Computed values

Task: estimate the DFT-PBEsol result for Li2NaF3 [Immm].
Answer: average distance between Na and its 6 nearest neighbours 2.211 Å

Task: estimate the WC result for rock-salt ZrN [Fm-3m] (-2.25% biaxial strain in the (001) plane, other dimensions held).
Answer: DOS near E_F (about ±0.2 eV) 0.307 states/eV per atom, ⟨v_F⟩ 10.80 10⁵ m/s, energy difference ΔE with respect to the unstrained lattice 27.72 meV/atom and average in-plane stress (tensile positive) -17.91 GPa

Q: What does DFT-PBEsol give for ZnSe (under uniaxial strain of -0.8% in the [001] direction)?
A: The energy difference ΔE with respect to the unstrained lattice is 0.278 meV/atom and the uniaxial stress (+ tensile, − compressive) is -0.389 GPa.

Task: estimate the GW (G0W0 from PBE) result for cubic Na3SbSe4 (+1.5% biaxial strain parallel to (001)).
Answer: calculated energy gap 2.25 eV

Task: estimate the DFT (r2SCAN) result for RhCu [P-3m1].
Answer: volume per atom 12.8 Å3/atom

Experimentally, unstrained Y2O3 (Ia-3) has a band gap of 5.6 eV (approximate).
Q: What does DFT-PBEsol give for Y2O3 [P-3m1] (on the lattice of La2O3)?
A: The calculated energy gap is 3.47 eV.

Task: estimate the DFT-PBEsol result for Al3PAs2 [P3m1].
Answer: m_h* (harmonic average over directions) 0.274 m₀, Voigt–Reuss–Hill shear modulus 41.26 GPa, Young's modulus E in the Hill approximation 105.0 GPa, stiffness matrix element C11 139.9 GPa and stiffness matrix element C12 49.67 GPa

When unstrained KYS2 (R-3m) is measured, the volume is 25.54 Å³/atom (293 K, diffraction).
Q: What does PW91 give for KYS2 [R-3m] (-0.75% biaxial strain in the (0001) plane)?
A: The volume per atom is 25.8 Å3/atom.

Task: estimate the DFT (r2SCAN) result for TiHfN2 [P-6m2].
Answer: lowest zone-center optical phonon frequency (negative if imaginary) 186.0 cm^-1, phonon resistivity ρ_ph perpendicular to c at T = 300 K 36.10 μΩ·cm, ρ_c (phonon-limited, 300 K) 14.60 μΩ·cm, total EPC strength λ 0.419 and electron mean free path at 300 K 7.204 nm

Task: estimate the PET-OMat-S (machine-learned potential) result for LaB6 [Pm-3m] (-0.8% biaxial strain in the (001) plane).
Answer: energy difference ΔE with respect to the unstrained lattice 1.895 meV/atom and average in-plane stress (tensile positive) -3.794 GPa

Q: What does PBE+D4 give for RbCs3H4 [Pm-3m]?
A: The m_h* (harmonic average over directions) is 0.637 m₀, the Voigt–Reuss–Hill shear modulus is 8.26 GPa, the Young's modulus E in the Hill approximation is 19.60 GPa, the formation energy referenced to the Fm-3m phases of CsH and RbH is 9.638 meV/atom, the polycrystalline Poisson's ratio ν (Hill average) is 0.186 and the longitudinal sound speed in the polycrystalline material is 2.538 km s⁻¹.

Task: estimate the DFT-PBEsol result for AlInN2 [R3m] (+1.5% biaxial strain parallel to (0001)).
Answer: longitudinal sound speed in the polycrystalline material 6.797 km s⁻¹, transverse acoustic velocity v_T in polycrystalline form 3.730 km s⁻¹ and Debye temperature from elastic constants 523.9 K